First-principles data

WMoRu4Ir2 [Amm2, No. 38], neutral Mo antisite on the Ir site, supercell size: 32 atoms, reference: pure elements | r²SCAN | formation enthalpy: 1.3 eV
Cs2ThH2S4 [P-1, No. 2] | GGA-PBEsol (remark: without LO-TO splitting) | highest phonon wavenumber at q = 0 (without LO–TO splitting): 2502 cm-1
Nb5V3Pd [Imm2, No. 44] | MACE-MPA-0 (machine-learned potential) | bulk modulus B: 178 GPa
WPt2Ni2 [C2/m], (110) surface, 9.5 Å film | r2SCAN+rVV10 | WF: 5.1 eV
Ba3MgAg2 [P4/mmm, No. 123] | r²SCAN | unit cell dimension a: 4.118 Å | cell length c: 12.90 Å
PtAgCu2 [R-3m, No. 166], (11-20)-oriented surface, 5.4 Å thin film | r²SCAN | specific surface energy: 1.6 J/m²
Cd2Zn4S3Se3 [Pmm2, No. 25], substitutional As impurity at the Se site (site 2 of 3), substitution level 1/6 | GGA-PBEsol | substitution energy E_sub: 1.9 eV
Hf2S [P63/mmc], In substituting for Hf, 1 in 16 | HSE06 | DOS within ~0.4 eV of EF: 0.271 states/eV per atom
CsGaSe2 [C2/c, No. 15], neutral vacancy on the Ga sublattice, supercell size: 32 atoms, reference: pure elements | r²SCAN | formation enthalpy: 3.9 eV
Mg3ZnW4N8 [C2/m] | r²SCAN | hole effective mass (harmonic mean over directions): 0.430 m₀ | formation energy referenced to the P63/mmc phases of MgWN2 and ZnWN2: -1.472 meV atom⁻¹
Ca2RhPt3 [R-3m], neutral Ca vacancy, 24-atom cell | r²SCAN | DOS within ~0.4 eV of EF: 0.460 states/eV per atom
Co4Al5Si [C2/m] | GGA-PBEsol | DOS within ~0.2 eV of EF: 0.570 states/eV per atom | polycrystalline shear modulus in the Voigt-Reuss-Hill approximation: 85.68 GPa | modulus of elasticity (Hill average): 217.9 GPa | Poisson's ratio (Hill): 0.271 | polycrystalline longitudinal sound velocity: 7.312 km s⁻¹ | isotropic aggregate VS: 4.096 km s⁻¹
TaNb5B8 [C2, No. 5] | r²SCAN | average bond length from Ta to its 7 closest atoms: 2.412 Å | average bond length from Nb to its 7 closest atoms: 2.429 Å
Ti4C2GeSn [P-6m2] | vdW-DF | DOS within ~0.2 eV of EF: 0.436 states/eV per atom
actinium oxychloride [P4/nmm, No. 129], (100)-oriented surface, 6.3 Å thin film | r²SCAN | specific surface energy: 0.8 J/m²
FeIr4Zn [P4/mmm], (101) surface, 10.5 Å film | MACE-MPA-0 (machine-learned potential) (remark: not the ground state) | specific surface energy: 2.3 J/m²
L21 TaCo2Al, substitutional Sb impurity at the Co site, substitution level 1/16 | MACE-MPA-0 (machine-learned potential) | substitution energy E_sub: 3.9 eV
Ca3Au2Zn2Sb4 [P-3m1, No. 164], substitutional Ba impurity at the Ca site (12-fold site), substitution level 1/9 | GGA-PBEsol | DOS within ~0.4 eV of EF: 0.149 states/eV per atom
Pb5SnS4Se2 [P-3m1, No. 164], (10-10)-oriented surface, 3.6 Å thin film | HSE06 | computed Eg (direct): 1.436 eV
α-nickel monosulfide [P63/mmc, No. 194] | LDA | atomic volume: 12 Å³/atom; vs experimental value: volume = 13.71 Å³/atom (300 K, diffraction)
Y4AgSeS2 [P2/m, No. 10], substitutional Cl impurity at the S site (site 2 of 2), substitution level 1/8 | SevenNet-0 (machine-learned potential) | substitution energy E_sub: 1.6 eV
NiCu2Sn4 [C2/m, No. 12], (001)-oriented surface, 10.3 Å thin film | LDA (remark: doubtful: it includes the strain energy of another functional's geometry) | specific surface energy: 1.0 J/m²
Ti4Al3 [Cmmm, No. 65] | r²SCAN | unit cell dimension a: 5.148 Å | b: 8.917 Å | cell length c: 4.932 Å
CaNiAsN [P4/nmm, No. 129], substitutional Sr impurity at the Ca site, substitution level 1/8 | HSE06 | substitution energy E_sub: 0.2 eV
Pb4SSe3 [P21/m, No. 11] | HSE06 | unit cell dimension a: 8.651 Å | b: 4.324 Å | cell length c: 12.27 Å | density ρ: 7.942 g/cc | average nearest-neighbor distance: 3.035 Å | cell angle beta (conventional cell): 90.00 °
Pd5Cu4 [I4/mmm, No. 139] | r2SCAN+D3(BJ)-ATM | DOS within ~0.4 eV of EF: 0.860 states/eV per atom
In4PAsSb2 [P3m1, No. 156], (11-20)-oriented surface, 8.8 Å thin film | HSE06 | computed E_gap: 1.6 eV
MnPd14Au [P4/mmm, No. 123], substitutional Ni impurity at the Pd site (site 3 of 5), substitution level 1/28 | r²SCAN | DOS within ~0.4 eV of EF: 1.123 states/eV per atom | spin polarisation of the electronic states near the Fermi level: -24.56 % | total spin moment per cell: 18.12 μB | highest spin magnetic moment among all atomic sites: 4.328 μB
Nb3V8Ru [R3m, No. 160] | r2SCAN+SOC | DOS within ~0.4 eV of EF: 0.803 states/eV per atom
Yb2OS2 [P21/c, No. 14], (010)-oriented surface, 13.4 Å thin film | r²SCAN | average nearest-neighbor distance: 2.349 Å | vertical distance between the film's topmost and bottommost nuclei: 12.99 Å | closest atom–atom distance: 2.080 Å
Y2MnSnO6 [R3], neutral Sn vacancy, 40-atom cell, from the pure elements | r²SCAN | formation enthalpy: 2.4 eV
Ca2Sn3O8 [C2/m, No. 12], substitutional Ga impurity at the Sn site (site 1 of 2), substitution level 1/6 | r²SCAN | total spin moment per cell: 1 μB | highest spin magnetic moment among all atomic sites: 0.182 μB